We ran optB88-vdW on TaGaSCl4 [C2] (remark: doubtful) and found that its conduction-band effective mass is 1.75 m_0.
When CaAgSeCl [R-3m] (biaxially strained by -1.5% in the (0001) plane) is calculated with MACE-MPA-0+D3(BJ) (machine-learned potential), the volume is 23.8 A^3/atom.
When Mg3HgO4 [P-6m2] is calculated with RPA@r2SCAN, the formation energy from the elements is -2.17 eV/atom.
When BaPdPbSi2 [I4mm] (at the lattice parameters of BaPdGeSi2) is calculated with PBEsol, the density of states N(E) averaged over approximately E_F ± 0.2 eV is 0.329 states/eV per atom.
When TaV3Pt4Al4 [P-43m] is calculated with PBEsol, the volume is 16.9 A^3/atom.
We ran r2SCAN on SrAgAs [P-6m2] and found that its density of states N(E) averaged over approximately E_F ± 0.4 eV is 0.142 states/eV per atom and its maximum zone-centre vibrational frequency of the computational cell is 207.9 cm^-1.
We ran r2SCAN+D4 on In4Al2NAs5 [Pm] (remark: doubtful: it includes the strain energy of another functional's geometry) and found that its formation energy from the elements is -0.33 eV/atom.
When Li2IBr [I-42d] is calculated with PBEsol, the static k value is 5.0.
We ran SG4 on Rb2SnCl6 (rubidium hexachlorostannate) [R-3] and found that its theoretical E_g is 2.55 eV. Experimentally, Rb2SnCl6 (Fm-3m) has an optical gap of 4.42 eV (powder, diffuse reflectance).
We ran HSE06 on NaIrTe2 [P-3m1] and found that its formation energy from the elements is -0.67 eV/atom.
When YNiZn4 [R3m] is calculated with r2SCAN, the density ρ is 7.259 g cm⁻³, the average nearest-neighbour interatomic distance is 2.657 angstrom, the unit cell dimension a is 5.135 angstrom, the c-axis lattice parameter is 12.30 angstrom and the mean distance between the nickel site and the 6 closest atoms is 2.529 angstrom.
When TiSn2Se6 [P-31m] (at the lattice parameters of TiSn2S6) is calculated with LDA (remark: without LO-TO splitting), the top zone-centre optical mode is 299 cm^-1.